First-principles data

InN4Sc3 (space group C2/m), -1.5% equibiaxial strain in (001) by DFT-PBE -> average volume per atom 11.6 A^3/atom
HfTaNb2Si4 (space group Pmmm) by DFT-r2SCAN (remark: doubtful: it includes the strain energy of another functional's geometry) -> formation energy per atom -0.33 eV per atom
NiCuCd4 (space group P6222) by DFT-PBE -> highest spin moment of any atom 0.000 Bohr magnetons
HfPt2Sr (space group Amm2) by DFT-PBE (remark: doubtful: it includes the strain energy of another functional's geometry) -> formation energy per atom -0.66 eV per atom
AlO6Sc3 (space group R-3) by DFT-PBEsol -> effective mass of electrons 2.47 mₑ
rock-salt niobium monocarbide by r2SCAN+SOC -> D(E) averaged from about 0.2 eV below to about 0.2 eV above EF 0.351 states/eV per atom, avg. Fermi velocity vF 8.422 10⁵ m/s, GH 209.7 GPa, VRH Young's modulus 514.1 GPa, c11 675.9 GPa, c12 130.9 GPa [experiment: shear modulus = 188 GPa (B1, 300 K), Young's modulus = 580 GPa, C11 = 620 GPa (rock salt, single crystal), C12 = 200 GPa (rock salt, single crystal)]
delta-hafnium nitride by optB88-vdW -> average volume per atom 11.6 A^3/atom [experiment: volume = 11.53 Å³/atom (diffraction)]
CdPb3O4, sheet, +1.6% biaxial strain in its plane by DFT (LDA) -> energy relative to the unstrained structure 3.081 meV per atom, average in-plane stress (tensile positive) 1.642 N/m
NiAgCu2 (space group P4mm) by DFT-PBEsol -> formation energy per atom 0.11 eV per atom
WCr3N4 (space group P-6m2) by MACE-MPA-0 (machine-learned potential) (remark: without LO-TO splitting) -> highest Γ-point phonon frequency 537 cm⁻¹
Ge3Se4Sn (space group Pm), -1.5% equibiaxial strain in (001) by rev-vdW-DF2 -> average volume per atom 23.9 A^3/atom
NbMoS4 (space group P-6m2) by DFT (LDA) -> lowest optical phonon frequency at Γ (imaginary shown as negative) 36.69 cm⁻¹
TaNbC2 (space group P-6) by PET-OMAD-S (machine-learned potential) (remark: without LO-TO splitting) -> highest Γ-point phonon frequency 747 cm⁻¹
CaNa2O4Sn (space group C2/m), ε_biax = +1.6% in the (010) plane, all other strains zero by DFT (LDA) -> average in-plane stress (tensile positive) 2.976 GPa
ScWSiGe (space group Pmc21) by SevenNet-l3i5 (machine-learned potential) (remark: doubtful: it relaxed to a cell whose proportions differ from the given one's by over 8%) -> formation energy per atom -0.34 eV per atom
aragonite calcium carbonate (space group Pnma) by DFT-PBEsol -> volumetric mass density 2.987 g/cm³, avg. NN distance rNN 1.511 angstrom, unit cell dimension a 5.658 angstrom, unit cell dimension b 4.953 angstrom, c 7.943 angstrom, mean Ca-site bond distance (CN = 12) 2.611 angstrom [experiment: density = 2.9 g/cm³ (aragonite), a = 5.743, b = 4.962, c = 7.969 Å (diffraction, on the paper's own axes)]
AlGaSb2 (space group R3m), -2% equibiaxial strain in (0001) by HSE06@PBE -> calculated lowest direct bandgap 1.348 eV
Hf3O8Zr (space group P-4m2) by DFT-PBE -> calculated lowest direct bandgap 4.380 eV
Al4GaP5 (space group Imm2) by DFT (LDA) -> calculated lowest direct bandgap 1.486 eV
lithium metathioborate (LiBS2) (space group P3m1), under uniaxial strain of +2% in the [0001] direction by DFT-r2SCAN (remark: doubtful) -> reciprocal of the direction-averaged inverse hole effective mass 0.887 mₑ
BMn4MoP (space group Cmc21) by DFT-PBE -> net magnetization 0.33 μ_B/atom
AgNi3Zn4 (space group Cmmm) by PW91 -> calculated energy band gap 0.00 eV
FeMnNi9Pd (space group Amm2) by PET-OMat-S (machine-learned potential) -> GH 85.44 GPa, VRH Young's modulus 221.7 GPa, Poisson's ratio νH in the Hill approximation 0.297, aggregate compressional wave velocity VP 5.730 km s⁻¹, isotropic aggregate VS 3.077 km s⁻¹, elastic-constant Debye temperature TD 454.1 K
CdHg4Te5 (space group I-4m2) by SevenNet-0+D3(BJ) (machine-learned potential) -> c44 10.79 GPa, Poisson's ratio νH in the Hill approximation 0.415, aggregate compressional wave velocity VP 2.594 km s⁻¹, isotropic aggregate VS 0.988 km s⁻¹, elastic-constant Debye temperature TD 101.8 K
Co3NiSi8 (space group C2/m), +1% equibiaxial strain in (001) by DFT-PBEsol -> maximum first-shell Ni–neighbour separation r_max 2.340 angstrom, (001) out-of-plane strain -1.002 %
Hf3N4Zr3 (space group Cm), under uniaxial strain of +1% in the [001] direction by DFT-PBEsol -> maximum first-shell Zr–neighbour separation r_max 2.305 angstrom, strain averaged over the two transverse directions -0.255 %
Al4GaP4Sb (space group Cm), -4.5% equibiaxial strain in (001) by HSE06@PBE -> calculated lowest direct bandgap 1.142 eV
Hf2KLaO6 (space group P4/mmm) by MACE-MPA-0 (machine-learned potential) -> bulk modulus 172 GPa
Ba2NbO6Zr (space group P4/mmm) by MACE-MPA-0 (machine-learned potential) -> c44 63.70 GPa, Poisson's ratio νH in the Hill approximation 0.283, aggregate compressional wave velocity VP 6.403 km s⁻¹, isotropic aggregate VS 3.525 km s⁻¹, elastic-constant Debye temperature TD 475.7 K
Co9NbTa2 (space group P-3m1) by PET-MAD-S 1.6 (machine-learned potential) -> average volume per atom 11.7 A^3/atom
Ga3GeNi8Re4 (space group R-3m) by DFT-PBE -> highest spin moment of any atom 0.010 Bohr magnetons
AlCaLaO4 (space group I4mm) by MACE-MPA-0 (machine-learned potential) -> bulk modulus 159 GPa